First-principles data

crystal; space group; experimental value; theory; remark; result
IrRuO4; Cmmm; -; r2SCAN; -; "log moment slope with log volume 3.80; hydrostatic bulk modulus 279 GPa"
RuTlCs2F6; Fm-3m; -; r2SCAN; -; "electron density of states mass 14 m_e; effective density of conduction states at 300 K 1.3e+21 per cm³; distance to the next conduction band of its spin 1.29 eV; distance to the conduction bottom of the other spin 1.25 eV; hole mass 35 m_e; hole density of states mass 21 m_e"
C16H16ClNO2S2; Pc; -; r²SCAN+rVV10 shifted to the HSE06 gap; -; "refractive index at 589 nm (at 42° from a) 1.79; refractive index at 589 nm (along b) 1.92; refractive index at 589 nm (at 41° from c) 2.11"
TiLaO2N; P1; -; r2SCAN; -; "electrons per atom (filled shells, O 2p) 4.9; band centre from the valence band top (filled shells, O 2p) -4.17 eV; electrons per atom (filled shells, N 2p) 4.0; band centre from the valence band top (filled shells, N 2p) -2.34 eV"
NbFeSe2; P21/c; -; r²SCAN+rVV10; -; "mean Bader charge (Fe) 0.35 e; mean Bader charge (Nb) 1.24 e; mean Bader charge (Se) -0.79 e"
MoCo3Ga2; P4/mmm; -; r2SCAN; -; "nearest neighbours (Co–Ga) 2.47 Å; nearest neighbours (Mo–Co) 2.61 Å"
Co3Ca2O8; P63mc; -; r²SCAN+U; -; site moments (Co) 0.86 μB
VY3O6; R-3; -; HSE06; -; calculated band gap 3.1 eV
ordered SrIn0.5Ga0.5; P21/m; -; r2SCAN; -; elastic constant (C46) -1.2 GPa
matlockite-type SrClF; -; bulk modulus = 53.7 GPa; r2SCAN; -; "shear modulus 27.6 GPa; Young's modulus 70.8 GPa; Poisson ratio 0.28; density 3.97 g/cm³; hydrostatic bulk modulus 54.3 GPa; universal anisotropy index 0.26"
Al2CaO4; P63; -; r2SCAN; -; "mean Bader charge (Ca) 1.64 e; mean Bader charge (Al) 2.56 e; mean Bader charge (O) -1.69 e"
ZnCuPdZr; F-43m; -; r2SCAN; -; "shear modulus 19.8 GPa; Young's modulus 56.8 GPa; Poisson ratio 0.43; density 8.69 g/cm³; hydrostatic bulk modulus 144 GPa; universal anisotropy index 0.02"
CaSr5S6; C2/m; -; r²SCAN+SOC; -; "valence split off energy 0.10 eV; valence spin splitting 0.00 meV; valence spin splitting coefficient α 0.00 eV Å; conduction spin splitting 0.00 meV; conduction spin splitting coefficient α 0.00 eV Å"
HfMgBi2O6; R3; -; r²SCAN shifted to the HSE06 gap+SOC; -; "refractive index at long wavelengths 2.30; electronic permittivity 5.28; refractive index at 589 nm 2.40; birefringence at long wavelengths 0.059; birefringence at 589 nm 0.078; Abbe number 17"
Cu2TaHfSi4; P4mm; -; r2SCAN; -; states at the Fermi level 0.15 per eV per atom
NiMg4La; Pmma; -; r2SCAN; -; bulk modulus 47 GPa
MgZnSi2As4; I-4; -; r2SCAN; -; "electron mass (in the ab plane) 0.31 m_e; electron mass (along c) 0.63 m_e"
GaNi6Hf2; P-3m1; -; r2SCAN; -; "nearest neighbours (Ni–Ga) 2.34 Å; nearest neighbours (Hf–Ni) 2.67 Å"
MnLa2O6; C2/c; -; r²SCAN+U; -; "electrons per atom (filled shells, La 5d) 1.1; band centre from the valence band top (filled shells, La 5d) -2.27 eV; electrons per atom (filled shells, La 4f) 0.2; band centre from the valence band top (filled shells, La 4f) -1.39 eV; electrons per atom (filled shells, Mn 3d) 4.8; band centre from the valence band top (filled shells, Mn 3d) -5.08 eV"
C8H24FeN2Se10Sn4; I-4; -; r²SCAN+rVV10; -; "effective density of valence states at 300 K 1.2e+20 per cm³; distance to the next valence band of its spin 1.43 eV; distance to the valence top of the other spin 0.64 eV"
V2CaO6; C2/m; -; GW (G0W0 from r²SCAN); -; calculated band gap 4.5 eV
ordered Mg0.5Zn0.5Br2; C2/m; -; HSE06; -; calculated band gap 4.6 eV
Y6CdSi2S14; P3; -; r2SCAN; -; distance to the next valence band 0.02 eV
Cu2V2O7; C2/c; volume = 13.30 Å³/atom (diffraction); r2SCAN; -; volume 12 Å³ per atom
Ag2Pt3Ba; P6/mmm; -; r2SCAN; -; states at the Fermi level 0.30 per eV per atom
NaPtUS3; Cmcm; -; r2SCAN; -; volume 22 Å³ per atom
GaCo4Nb; F-43m; -; r2SCAN; -; "electrons per atom (filled shells, Ga 4p) 2.7; band centre from the Fermi level (filled shells, Ga 4p) -3.91 eV"
Bi3Se2S2Cl; C2/m; -; r²SCAN+rVV10 shifted to the HSE06 gap; -; "refractive index at 589 nm (perpendicular to the ab plane) 3.97; refractive index at 589 nm (along a) 4.35; refractive index at 589 nm (along b) 4.61"
AuP2O6; C2/c; -; r2SCAN; -; "hole mass (at 11° from [101]) 7.9 m_e; hole mass (along b) 9.5 m_e; hole mass (at 26° from [10−1]) 30 m_e"
Cu5Mg7Y; Imm2; -; r2SCAN; -; "permittivity at 633 nm (ε1) -12; permittivity at 633 nm (ε2) 9.5"
Ti3C2Bi; P63/mmc; -; r2SCAN; metallic, and in good metals electrons carry most of the heat; "bulk over shear modulus 1.86; longitudinal sound speed 5.74 km/s; transverse sound speed 3.21 km/s; mean sound speed 3.57 km/s; Debye temperature 442 K; minimum lattice thermal conductivity 1.2 W/(m K)"
Pd3CaS4; Pm-3n; -; r2SCAN; -; "interband ε2 (3 eV) 11; interband ε2 (5 eV) 5.0"